DFT results

B3LYP gives KEuSiS4 (P21) a lattice constant a of 6.682 Å, a lattice constant b of 6.840 Å, a lattice constant c of 8.763 Å and a cell angle β of 105.99 degrees.
HSEsol predicts that rock-salt ThC (Fm-3m) has a lattice constant a of 5.320 Å. In experiments on it, a = 5.342 Å (B1 (NaCl)).
vdW-DF-cx predicts that alpha-GaN has a lattice constant a of 3.193 Å and a lattice constant c of 5.205 Å. Experimentally, GaN (P63mc) has a = 3.18, c = 5.166 Å (hexagonal).
PBE0 predicts that diaspore (AlO(OH)) (Pnma) has a lattice constant a of 9.406 Å, a lattice constant b of 2.839 Å and a lattice constant c of 4.403 Å. When AlO(OH) (Pnma) is measured, a = 9.421, b = 2.845, c = 4.401 Å (diffraction, on the paper's own axes).